Ti4AlN3 (P63/mmc), +2.4% uniaxial strain along [11-20] by PBE => lattice constant c 23.35 Å, density 4.681 g/cm³, mean distance to the nearest neighbour 2.180 Å, shortest distance from Al to its first shell of neighbours 2.840 Å, longest distance from Al to its first shell of neighbours 3.067 Å, mean transverse strain -0.497 %; vs experimental value: unstrained Ti4AlN3 (P63/mmc): a = 2.991, c = 23.396 Å (diffraction); unstrained Ti4AlN3 (hexagonal, P63/mmc): density 4.77 g/cm³ (calculated from lattice parameters)
tetragonal Sb₂RuCoO₆ (P4mm), at 4 GPa by rev-vdW-DF2 => lattice constant a 3.726 Å, lattice constant c 8.331 Å, density 7.170 g/cm³, mean distance to the nearest neighbour 1.983 Å, shortest distance from Co to its first shell of neighbours 1.870 Å, longest distance from Co to its first shell of neighbours 1.896 Å
trigonal Ge₃Si (P3m1) by PET-MAD-S 1.6 (machine-learned potential) => energy of formation 0.01 eV/atom
CO2 (P42/mnm), at 4 GPa by LDA (remark: doubtful: it includes the strain energy of another functional's geometry) => enthalpy relative to the P41212 structure 1035 meV/atom
Ba2ZrSnO6 (P4/mmm), P4/mmm order with 67% unlike pairs by HSE06@PBE => calculated band gap 5.19 eV; vs experimental value: BaZr0.5Sn0.5O3 (alloy, Pm-3m): band gap 4.2 eV (UV-vis diffuse reflectance at room temperature)
trigonal CuZnO₂ (P3m1) by SevenNet-l3i5 (machine-learned potential) => shear modulus (Hill average) 10.69 GPa, Young's modulus (Hill average) 31.17 GPa, elastic constant C11 159.9 GPa, elastic constant C12 127.9 GPa, elastic constant C13 101.3 GPa, elastic constant C33 146.5 GPa
orthorhombic PtNiCu₂Al₄ (Pmm2), +4.5% shear strain between [001] and [010] by r²SCAN => density of states within about 0.2 eV of the Fermi level 0.239 states/eV per atom
ZnSO4 (F-43m), at 6 GPa by PBEsol => mean electron mass 0.53 m_e
tetragonal CSi₅N₈ (I4̄) by GFN1-xTB (tight binding) => volume 9.5 Å³/atom
cubic BaSrZr₂O₆ (Fm3̄m) by SevenNet-0 (machine-learned potential) => shear modulus (Hill average) 87.36 GPa, Young's modulus (Hill average) 220.6 GPa, elastic constant C11 298.2 GPa, elastic constant C12 83.29 GPa, elastic constant C44 76.03 GPa, Poisson's ratio (Hill average) 0.263
Cd6S5Se (P3m1) by SevenNet-0 (machine-learned potential) => bulk modulus 49 GPa
orthorhombic tungsten(VI) dioxydibromide (WO₂Br₂) (Pmma) by PBE0@PBE => calculated smallest direct gap 2.612 eV